With DFT (PBEsol), we obtain for VGeW [I4mm] an average volume per atom of 14.2 Å3/atom.
When unstrained Fe (Im-3m) is measured, the volume is 11.78 Å³/atom (diffraction). With r2SCAN-L, we obtain for hcp iron ((112̄0) plane strained biaxially by -1.5%) an average volume per atom of 9.8 Å3/atom.
With PET-MAD-S 1.6 (machine-learned potential), we obtain for ordered Mg₂Ta₀.₅Nb₀.₅N₃ [Cm] an average volume per atom of 13.2 Å3/atom.
Calculations on Mg₃Al [Pm3̄m] with HSE06 hybrid DFT yield an average volume per atom of 21.0 Å3/atom.
Calculations on ordered Ba₀.₅Ca₀.₅N₂ [C2] ((001) plane strained biaxially by -3%) with MS-PBEl yield an average volume per atom of 15.6 Å3/atom.
When MgO (Fm-3m) is measured, the volume is 9.28 Å³/atom (77 K, diffraction). With SG4, we obtain for h-magnesium oxide [P6₃/mmc] an average volume per atom of 11.0 Å3/atom.
Calculations on YTaAl₄ [F4̄3m] with SCAN yield an average volume per atom of 17.6 Å3/atom.
Calculations on RhPt₅ [P4/mmm] with r2SCAN meta-GGA yield an average volume per atom of 15.0 Å3/atom.
With SOGGA, we obtain for Ti₂CuAl₃ [P2/m] an average volume per atom of 14.8 Å3/atom.
Calculations on Rb₂HfCl₂I₄ [C2/m] with DFT-LDA yield an average volume per atom of 33.3 Å3/atom.
Calculations on KAgMgSeS [P1̄] with DFT (PBEsol) yield an average volume per atom of 25.8 Å3/atom.
Calculations on ordered AlP₀.₅As₀.₂₅Sb₀.₂₅ [Pmm2] (at 0.5 GPa) with DFT (PBEsol) yield an average volume per atom of 22.9 Å3/atom.
Experimentally, unstrained Cu2O (Pn-3m) has a volume of 12.96 Å³/atom (diffraction). With LDA+U, we obtain for cuprite cuprous oxide (+0.75% uniaxial strain parallel to [111]) an average volume per atom of 11.9 Å3/atom.
With r2SCAN meta-GGA, we obtain for HfZr2O6 [P-31m] an average volume per atom of 12.5 Å3/atom.
With DFT (PBEsol), we obtain for Hg₄SnPb₃S₄ [P3m1] an average volume per atom of 26.2 Å3/atom.
Calculations on Ga₃AlN₃P [P3m1] with r2SCAN meta-GGA yield an average volume per atom of 13.0 Å3/atom.